First-principles data

## Ga3AlSeTe5 (Cm)
PBEsol results
atomic volume: 30 Å³/atom

## NbRu₅Al₄ (P4/mmm, #123)
r2SCAN+D3(BJ)-ATM results
atomic volume: 14 Å³/atom

## Fe₃Co₅Pt (Imm2, #44)
PET-OMat-S (machine-learned potential) results
atomic volume: 12 Å³/atom

## LaNiGe (P4/nmm)
r²SCAN results
atomic volume: 21 Å³/atom

## InYGa (P-62m)
r²SCAN results
atomic volume: 23 Å³/atom

## CaLaPTe (R3m, #160)
r²SCAN results
atomic volume: 30 Å³/atom

## Ti₃Ir₂Pd (P4/mmm, #123)
r²SCAN results
atomic volume: 15 Å³/atom

## MgHgZn2S4 (Cm)
r²SCAN results
atomic volume: 22 Å³/atom

## IrB (Pnma, #62)
PET-MAD-S 1.6 (machine-learned potential) results
atomic volume: 12 Å³/atom

## Mn₂PtNi₉ (Cmmm, #65)
SevenNet-l3i5 (machine-learned potential) results
atomic volume: 11 Å³/atom

## TaVGe (P6̄2m, #189)
r²SCAN results
atomic volume: 15 Å³/atom

## chalcopyrite AgInS2 (I-42d)
PET-MAD-S 1.6 (machine-learned potential) results
atomic volume: 25 Å³/atom
lab value: volume = 24.16 Å³/atom (diffraction)